DFT results

rock-salt ZrN was studied in LAK, where its volume equals 12.4 Å³ per atom. Experimentally, ZrN (Fm-3m) has a volume of 11.99 Å³/atom (diffraction).